DFT results

Task: estimate the GGA-PBEsol result for BaSeO3 (space group P21/m).
Answer: lowest optical phonon at the zone centre (negative if imaginary) 67.86 cm⁻¹, mean electronic relative permittivity 3.525 and long-wavelength refractive index (mean over directions) 1.877

Task: estimate the GGA-PBE result for cubic CsO₄Cl (+0.5% uniaxial strain along [110]) (remark: doubtful).
Answer: hole mass (harmonic mean over directions) 4.259 m_e

Q: What does vdW-DF-cx give for Li₂TaSbO₆ (space group No. 146)?
A: The bulk modulus is 133 GPa.

Q: What does r²SCAN give for NaNbN₂ (space group No. 166)?
A: The lattice constant a is 3.125 Å, the lattice constant c is 16.85 Å, the density is 5.031 g/cm³, the mean distance to the nearest neighbour is 2.204 Å, the shortest distance from Na to its first shell of neighbours is 2.490 Å and the longest distance from Na to its first shell of neighbours is 2.490 Å.
In the lab, NaNbN2 (R-3m) shows a = 3.144, c = 16.942 Å (single crystal, single-crystal diffraction).

Task: estimate the GGA-PBEsol result for NaCl-type AgCl (+1.5% uniaxial strain along [110]) (remark: doubtful).
Answer: hole mass (harmonic mean over directions) 0.646 m_e

Q: What does MACE-MPA-0+D3(BJ) (machine-learned potential) give for SnSiO4 (space group Imm2) (remark: without LO-TO splitting)?
A: The highest zone-center phonon frequency is 1034 cm⁻¹.

Task: estimate the GGA-PBE result for Cu₂InGaO₄ (space group No. 164).
Answer: computed smallest direct gap 0.846 eV

Q: What does r²SCAN give for Sn2SeTe (space group R-3m) (at 1.5 GPa)?
A: The volume is 29 Å³ per atom.

Q: What does GGA-PBEsol give for TiSiO₄ (space group No. 164) (at 8 GPa)?
A: The mean electron effective mass is 1.21 electron masses.

Q: What does PET-OMat-S (machine-learned potential) give for TiGeSi (space group F222) (-1% uniaxial strain along [001])?
A: The volume is 15 Å³ per atom.

Task: estimate the GGA-PBEsol result for Hf₃SiO₈ (space group No. 71) (-2.25% biaxial strain in the (100) plane, other dimensions held).
Answer: mean electron effective mass 0.91 electron masses

Q: What does GGA-PBEsol give for rock-salt SiC?
A: The lattice constant a is 4.037 Å, the density is 4.049 g/cm³ and the mean distance to the nearest neighbour is 2.018 Å.
Measurements on SiC (α, P63mc) find a density of 3.2 g/cm³ (ceramic, sintered).

Q: What does PET-OMAD-S (machine-learned potential) give for HfMoSi (space group No. 156)?
A: The formation energy is -0.1 eV per atom.

Q: What does SevenNet-0 (machine-learned potential) give for NaPb2Se6I (space group Fm-3m) (remark: without LO-TO splitting)?
A: The highest zone-center phonon frequency is 249 cm⁻¹.

Q: What does rev-vdW-DF2 give for a two-dimensional structure of WMoSe₃Te (-0.75% uniaxial strain along a shortest lattice vector) (remark: doubtful)?
A: The electron affinity is 4.1 eV.

Task: estimate the WC result for CdTe (+2.4% biaxial strain in the (001) plane).
Answer: energy relative to the unstrained cell 4.663 meV/atom and mean in-plane stress, positive in tension 0.914 GPa

Q: What does GGA-PBEsol give for tetragonal Mo₅Si₃ (+1% biaxial strain in the (001) plane)?
A: The density of states within about 0.4 eV of the Fermi level is 0.628 states/eV per atom, the energy relative to the unstrained cell is 4.463 meV/atom and the mean in-plane stress, positive in tension is 5.079 GPa.

Task: estimate the GGA-PBEsol result for TaSbO₅ (space group No. 38).
Answer: hole mass (harmonic mean over directions) 1.976 m_e

Q: What does DFT-LDA give for 3R-InSe (-2% uniaxial strain along [0001]) (remark: without LO-TO splitting)?
A: The highest zone-center phonon frequency is 229 cm⁻¹.
As measured, unstrained InSe (gamma (layered), R3m) has a highest zone-centre phonon of 227 cm⁻¹ (Raman).

Q: What does GGA-PBE give for RbLaMn₄As₄ (space group No. 12) (+2.25% shear strain between [010] and [001])?
A: The net magnetic moment is 0.0 μB per atom.

Q: What does PBE+D3(BJ) give for Pt₃SSe₅ (space group No. 156) (-1.5% uniaxial strain along [11-20], other dimensions held)?
A: The mean distance to the nearest neighbour is 2.490 Å, the shortest distance from Se to its first shell of neighbours is 2.498 Å and the longest distance from Se to its first shell of neighbours is 2.519 Å.

Task: estimate the r²SCAN result for a two-dimensional structure of MoSSe (+3% biaxial strain in its plane) (remark: without LO-TO splitting).
Answer: highest zone-center phonon frequency 410 cm⁻¹

Q: What does r²SCAN give for Ba₂TiSnO₆ (space group No. 25) (+1.6% uniaxial strain along [001], other dimensions held)?
A: The energy relative to the unstrained cell is 1.814 meV/atom and the uniaxial stress, positive in tension is 3.087 GPa.

Task: estimate the r²SCAN result for MoSn₃S₈ (space group No. 166) (remark: doubtful: it includes the strain energy of another functional's geometry).
Answer: formation energy -0.5 eV per atom

Q: What does HSE06@PBE give for 6H-ZnS (space group P63mc) (-1.6% biaxial strain in the (0001) plane)?
A: The computed band gap is 3.4 eV.
Experiment gives unstrained ZnS (6H, P63mc) a band gap of 3.84 eV.

Task: estimate the rev-vdW-DF2 result for 1T-SnSSe.
Answer: volume 25 Å³ per atom

Task: estimate the DFT-LDA result for NaVSeS (space group No. 187) (remark: doubtful: the gap is so narrow that the bands may be inverted).
Answer: hole mass (harmonic mean over directions) 0.974 m_e

Q: What does GGA-PBE give for CdZnGe2O6 (space group R3)?
A: The lattice constant a is 5.132 Å, the lattice constant c is 14.74 Å, the density is 6.211 g/cm³ and the mean distance to the nearest neighbour is 1.951 Å.

Q: What does GGA-PBE give for ZrSi₃O₈ (space group No. 12)?
A: The hole mass (harmonic mean over directions) is 1.624 m_e.

Task: estimate the PET-OMAD-S (machine-learned potential) result for Pd (+2% biaxial strain in the (001) plane).
Answer: volume 15 Å³ per atom
Experimentally, unstrained Pd (Fm-3m) has a volume of 14.71 Å³/atom (diffraction).

Task: estimate the RPBE result for KMo₂AgC₂ (space group No. 187) (+1.5% uniaxial strain along [0001], other dimensions held).
Answer: computed band gap 0.0 eV

Task: estimate the PET-OMat-S (machine-learned potential) result for ZnHgSTe (space group No. 156).
Answer: volume 28 Å³ per atom